First-principles data

Calculations on Zn2BNbAs4 (No. 82) with PBEsol yield a density of 5.472 g cm⁻³, a mean distance to the closest neighbouring atom of 2.226 Å, an a-axis lattice constant of 5.388 Å, a cell length c of 11.17 Å and a mean Nb-site bond distance (CN = 4) of 2.469 Å. With PBE, we obtain for MnFeCo2Pt2Ni2 (P4/mmm) a cell volume per atom of 12.6 A^3/atom. With PW91, we obtain for B2 CuZn a cell volume per atom of 12.8 A^3/atom. Experimentally, CuZn (Pm-3m) has a volume of 12.77 Å³/atom (diffraction). Calculations on CrLi3B2O6 (No. 14) with PBE+U yield an a-axis lattice constant of 4.767 Å, a b-axis lattice constant of 5.790 Å, a cell length c of 9.310 Å and a β (conventional cell) of 120.1 °. Calculations on ordered Zr0.5Ti0.5SSe (No. 156) (-4.5% biaxial (0001) strain at constant perpendicular cell length) with MACE-MPA-0+D3(BJ) (machine-learned potential) yield a frequency of the lowest Γ-point optical mode (negative values denote imaginary frequencies) of 34.05 cm-1. With WC, we obtain for SrO (strontium monoxide) (No. 194) (starting from the wurtzite structure) (remark: doubtful: it includes the strain energy of another functional's geometry) a ΔE (vs. P63/mmc phase) of -4.67 meV per atom. Calculations on perovskite barium metastannate (uniaxial strain ε = -0.5% along [111]) with vdW-DF2 yield a strain energy E_s of 0.220 meV per atom and a σ_uniaxial (tensile > 0) of -0.926 GPa. Calculations on InNbZr2H6 (Amm2) (at 1.5 GPa) with optB88-vdW yield a DOS near E_F (about ±0.2 eV) of 0.422 states/eV per atom. With r2SCAN+D3(BJ)-ATM, we obtain for brucite-type H2CdO2 a frequency of the lowest Γ-point optical mode (negative values denote imaginary frequencies) of 245.0 cm-1, a mean clamped-ion dielectric constant of 3.234, a directionally averaged long-wavelength refractive index of 1.798 and an optical birefringence (extraordinary minus ordinary) of -0.154. As measured, it has a refractive index of 1.7 (at 589 nm, along c). Calculations on Ba2SbNbO6 (No. 123) with PBE (remark: doubtful) yield a DOS near E_F (about ±0.2 eV) of 0.158 states/eV per atom. Calculations on Cd2AsBr (No. 160) with PBE0 yield a calculated VBM–CBM gap of 0.30 eV. Calculations on CdZnTe2 (R3m) with PBE yield an a-axis lattice constant of 4.519 Å, a cell length c of 22.27 Å, a density of 5.477 g cm⁻³, a mean distance to the closest neighbouring atom of 2.726 Å, a smallest first-neighbour distance of cadmium of 2.824 Å and a longest Cd bond length in the first coordination shell of 2.853 Å.